{"compound": "manganese antimonate (MnSb2O6)", "space_group": "P-31m, no. 162", "system": "substitutional bismuth impurity at the antimony site, 16.7% Bi", "expt.": "MnSb2O6 (P321): band gap 1.78 eV (nanostructure, photoacoustic spectroscopy)", "method": "r2SCAN", "remark": "doubtful", "computed widest gap near the Fermi level [eV]": 0.928}
{"compound": "Ga8Te3SeS4", "space_group": "P1", "system": "neutral Se-on-Te antisite (site 1 of 3), 32-atom cell", "method": "r2SCAN+D4", "computed widest gap near the Fermi level [eV]": 1.354, "computed gap between filled and empty levels [eV]": 1.354}
{"compound": "Sn4ZrS10", "system": "substitutional chlorine impurity at the sulfur site (site 2 of 5) in a sheet, 1 in 20", "method": "HSE06", "computed widest gap near the Fermi level [eV]": 1.458, "computed gap between filled and empty levels [eV]": 0.000}
{"compound": "Sn2SSe", "space_group": "R3m, no. 160", "system": "neutral sulfur antisite on the selenium site, 28-atom cell", "method": "HSE06", "computed widest gap near the Fermi level [eV]": 0.601, "computed gap between filled and empty levels [eV]": 0.601}
{"compound": "Mn2Cl2BrI", "space_group": "Cm", "system": "neutral Mn interstitial, 24-atom cell", "method": "r2SCAN", "remark": "doubtful: the moment doesn't fit the electron count, so bands are partly filled on this k-mesh", "computed widest gap near the Fermi level [eV]": 1.484, "computed gap between filled and empty levels [eV]": 0.000}
{"compound": "Al4Ga3N7", "space_group": "R-3m, no. 166", "system": "substitutional indium impurity at the gallium site (site 1 of 2), 11.1% In", "method": "HSE06", "computed widest gap near the Fermi level [eV]": 3.924, "computed gap between filled and empty levels [eV]": 3.924}
{"compound": "zirconium trisulfide (ZrS3)", "space_group": "P2_1/m, no. 11", "expt.": "optical gap 2.08 eV (ZrSe3 type, single crystal, indirect exciton gap, E perpendicular to b, optical absorption)", "method": "GFN1-xTB (tight binding)", "remark": "doubtful: it relaxed to a cell whose proportions differ from the given one's by over 8%", "computed widest gap near the Fermi level [eV]": 1.054, "computed gap between filled and empty levels [eV]": 1.054}
{"compound": "HC2N3", "space_group": "Cmc2_1, no. 36", "system": "neutral hydrogen vacancy defect, 48-atom cell", "method": "DSH", "remark": "doubtful", "computed widest gap near the Fermi level [eV]": 3.549}
{"compound": "In5AgS4Se4", "space_group": "P-42m, no. 111", "system": "substitutional nitrogen impurity at the selenium site, 1 in 8", "method": "HSE06", "computed widest gap near the Fermi level [eV]": 1.062, "computed gap between filled and empty levels [eV]": 1.062, "net spin moment of the cell [μB]": 1, "largest spin moment on one atom [μB]": 0.749}
{"compound": "Rb2LiRhH6", "space_group": "P-3m1", "method": "HISS", "computed widest gap near the Fermi level [eV]": 5.180, "computed gap between filled and empty levels [eV]": 5.180}
{"compound": "Li2B2S5", "space_group": "Cmcm, no. 63", "system": "substitutional carbon impurity at the boron site, 1 in 8", "method": "HSE06", "computed widest gap near the Fermi level [eV]": 1.587, "computed gap between filled and empty levels [eV]": 1.587, "net spin moment of the cell [μB]": 1, "largest spin moment on one atom [μB]": 0.390}
{"compound": "K2NaIrCl6", "space_group": "I4/m", "system": "F substituting for Cl (2-fold site), 1 in 18", "method": "HSE06", "computed widest gap near the Fermi level [eV]": 3.203, "computed gap between filled and empty levels [eV]": 3.203}
{"compound": "Al3GaAs3Sb", "space_group": "Amm2, no. 38", "method": "r2SCAN", "computed widest gap near the Fermi level [eV]": 0.543, "computed gap between filled and empty levels [eV]": 0.543}
{"compound": "SnMg6O8", "space_group": "Fm-3m, no. 225", "system": "substitutional silver impurity at the magnesium site, 1 in 24", "method": "HSE06", "computed widest gap near the Fermi level [eV]": 2.678, "computed gap between filled and empty levels [eV]": 1.819, "net spin moment of the cell [μB]": 1, "largest spin moment on one atom [μB]": 0.522}
{"compound": "Ga3InAs4", "space_group": "Pmm2, no. 25", "system": "neutral arsenic antisite on the indium site, 32-atom cell", "expt.": "In0.25Ga0.75As (alloy, F-43m): band gap 1.18 eV (film, strained on GaAs, optical measurement)", "method": "TASK", "computed widest gap near the Fermi level [eV]": 0.604, "computed gap between filled and empty levels [eV]": 0.604}
{"compound": "HfSn3S5Se3", "space_group": "Pm", "method": "DD-PBE0", "computed widest gap near the Fermi level [eV]": 1.042, "computed gap between filled and empty levels [eV]": 1.042}
{"compound": "two-layer pseudowollastonite (calcium metasilicate)", "space_group": "C2/c, no. 15", "system": "substitutional indium impurity at the calcium site (site 2 of 2), 1 in 6", "method": "AM05", "remark": "doubtful", "computed widest gap near the Fermi level [eV]": 2.256}
{"compound": "Zn3CdMg2Te6", "space_group": "P1, no. 1", "method": "N12-SX", "computed widest gap near the Fermi level [eV]": 2.341, "computed gap between filled and empty levels [eV]": 2.341}
{"compound": "La2O3", "space_group": "R-3c", "system": "N substituting for O, 1 in 18", "expt.": "undoped La2O3 (P-3m1): band gap 5.4 eV", "method": "HSE06", "computed widest gap near the Fermi level [eV]": 2.243, "computed gap between filled and empty levels [eV]": 2.086, "net spin moment of the cell [μB]": 1}
{"compound": "Ge3Sn2SiN8", "space_group": "Pm, no. 6", "system": "neutral silicon antisite on the germanium site (site 1 of 3), 28-atom cell", "method": "r2SCAN", "computed widest gap near the Fermi level [eV]": 1.903, "computed gap between filled and empty levels [eV]": 1.903}
{"compound": "tetragonal strontium titanium oxide", "space_group": "I4/mcm, no. 140", "expt.": "band gap 3.26 eV (perovskite, single crystal, 3 K, optical absorption)", "method": "HSE06", "computed widest gap near the Fermi level [eV]": 3.465, "computed gap between filled and empty levels [eV]": 3.465}
{"compound": "Al5GaP2As4", "space_group": "P3m1, no. 156", "system": "neutral gallium antisite on the aluminum site (site 4 of 5), 48-atom cell", "method": "r2SCAN+D3(BJ)-ATM", "computed widest gap near the Fermi level [eV]": 1.653, "computed gap between filled and empty levels [eV]": 1.653}
{"compound": "Au2BaSiS3Se", "space_group": "P1, no. 1", "system": "substitutional phosphorus impurity at the sulfur site (site 3 of 3), 8.33% P", "method": "rev-vdW-DF2", "computed widest gap near the Fermi level [eV]": 0.826, "computed gap between filled and empty levels [eV]": 0.000}
{"compound": "GaBAs2", "space_group": "P3m1, no. 156", "method": "HISS+SOC", "computed widest gap near the Fermi level [eV]": 1.113, "computed gap between filled and empty levels [eV]": 1.113}
{"compound": "NiPtSr2O6", "space_group": "R-3, no. 148", "system": "neutral platinum antisite on the nickel site, 40-atom cell", "method": "PBE0", "remark": "doubtful", "computed widest gap near the Fermi level [eV]": 1.128, "computed gap between filled and empty levels [eV]": 1.128}
{"compound": "SnGe3Si2N8", "space_group": "C2/m, no. 12", "system": "neutral nitrogen vacancy defect (next to 1 Ge, 2 Si and 1 Sn), 28-atom cell", "method": "HSE06", "computed widest gap near the Fermi level [eV]": 1.743, "computed gap between filled and empty levels [eV]": 0.000}
{"compound": "delafossite silver aluminum oxide", "space_group": "R-3m, no. 166", "system": "substitutional rhodium impurity at the silver site, 1 in 7", "expt.": "undoped AgAlO2 (R-3m): optical gap 3.6 eV (powder, diffuse reflectance)", "method": "r2SCAN", "computed widest gap near the Fermi level [eV]": 0.818, "computed gap between filled and empty levels [eV]": 0.066}
{"compound": "ZnLiNaTe2", "space_group": "P3m1, no. 156", "system": "substitutional rubidium impurity at the sodium site, 1 in 9", "method": "ωB97X", "computed widest gap near the Fermi level [eV]": 6.014, "computed gap between filled and empty levels [eV]": 6.014}
{"compound": "Ru2CaBaO8", "space_group": "R-3, no. 148", "system": "neutral oxygen vacancy defect (3-fold site), 36-atom cell", "method": "DD-r2SCANH", "computed widest gap near the Fermi level [eV]": 3.427, "computed gap between filled and empty levels [eV]": 3.427, "net spin moment of the cell [μB]": 12, "largest spin moment on one atom [μB]": 1.062}
{"compound": "2H-YCuO2", "space_group": "P63/mmc", "expt.": "YCuO2 (phase not stated): optical gap 3.5 eV", "method": "TPSSh", "computed widest gap near the Fermi level [eV]": 3.532, "computed gap between filled and empty levels [eV]": 3.532}
{"compound": "AlIn2ScN4", "space_group": "Amm2, no. 38", "method": "TPSS", "computed widest gap near the Fermi level [eV]": 1.217, "computed gap between filled and empty levels [eV]": 1.217}
{"compound": "SrAl4O7", "space_group": "C2/c", "system": "Hf substituting for Sr, 1 in 4", "expt.": "SrAl4O7 (C2/c): optical gap 5.11 eV (powder, doped with 15% Dy3+, combustion synthesis, UV absorption)", "method": "AM05", "remark": "doubtful: the moment doesn't fit the electron count, so bands are partly filled on this k-mesh", "computed widest gap near the Fermi level [eV]": 3.362, "computed gap between filled and empty levels [eV]": 0.000}